DFT results

As measured, TiS2 (C2/m) has a volume of 39.12 Å³/atom (diffraction). According to DFT (LDA), TiS2 (space group P42/mnm) has a volume per atom of 18.4 Å3/atom.

According to DFT (r2SCAN), the (10-11) surface of Co2ZnSn4 (space group R-3m) (3.6 Å film) (remark: doubtful) has a mean density of states in a window of roughly ±0.2 eV centred on E<sub>F</sub> of 0.773 states/eV per atom.

According to hybrid DFT (HSE06), LaRuIrP<sub>2</sub> (space group P4/nmm) has a mean density of states in a window of roughly ±0.4 eV centred on E<sub>F</sub> of 0.262 states/eV per atom.

At the hybrid DFT (HSE06) level, In<sub>3</sub>GaSb<sub>4</sub> (space group I-42m) shows a calculated widest band gap in the vicinity of the Fermi level of 0.357 eV and a calculated energy separation between the highest filled and lowest empty states of 0.357 eV.

At the hybrid DFT (HSE06) level, B_Si in tetragonal Ag2BeSiS4 (space group I-4, no. 82) (1 of 5 replaced) shows a calculated widest band gap in the vicinity of the Fermi level of 3.381 eV and a calculated energy separation between the highest filled and lowest empty states of 0.000 eV.

At the DFT (r2SCAN) level, the point defect V<sub>Ir</sub><sup>×</sup> (next to 11 Ir and 1 Pt) in Ir<sub>8</sub>Pt (space group I4/mmm) (27-atom supercell, Ir-rich conditions) shows an E<sub>f</sub> of 1.60 eV.

At the DFT (r2SCAN) level, the point defect Sn<sub>P</sub> in NaCl-type indium phosphide (1/27 substitution) shows a lattice parameter a of 5.520 Å, a mean distance between the dopant and its 6 nearest neighbours of 2.962 Å and a relative change in volume per atom of 1.329 %.

According to r²SCAN+rVV10, ScGaAl(100) surface (space group Pnma) (9.9 Å thick film) has a mean density of states in a window of roughly ±0.2 eV centred on E<sub>F</sub> of 0.693 states/eV per atom.